OsOBr₂ (space group Immm, orthorhombic); vdW-DF3-opt2; atomic volume: 20.7 Å3/atom
RuGe₂ (space group Pnnm, orthorhombic); PBEsol; atomic volume: 16.3 Å3/atom
BaScCuTe₃ (space group P2₁/m, monoclinic); r2SCAN; atomic volume: 30.9 Å3/atom
CaCd2ZnSe4 (space group R3m), at 1 GPa; rev-vdW-DF2; atomic volume: 28.3 Å3/atom
Mg₂GeO₄ (space group I4̄2m, tetragonal); PBEsol; atomic volume: 13.4 Å3/atom; vs lab value: Mg2GeO4 (Fd-3m): volume = 10.01 Å³/atom (diffraction)
MgHf₃N (space group Pm3̄m, cubic); SevenNet-0 (machine-learned potential); atomic volume: 18.4 Å3/atom
LuTi2Al3Ga (space group Fmm2); OFR2; atomic volume: 17.4 Å3/atom
Ba3AlO (space group Pm-3m); LAK; atomic volume: 33.7 Å3/atom
L12 Ni₃Sn; LDA; atomic volume: 12.1 Å3/atom; vs lab value: volume = 13.03 Å³/atom (diffraction)
HfPt₂Zn (space group P4/mmm, tetragonal); HSE06; atomic volume: 16.2 Å3/atom
LaIrNi (space group P6̄m2, hexagonal); BLYP; atomic volume: 21.9 Å3/atom
Ti₃Se (space group R3̄c, rhombohedral); vdW-DF2; atomic volume: 20.1 Å3/atom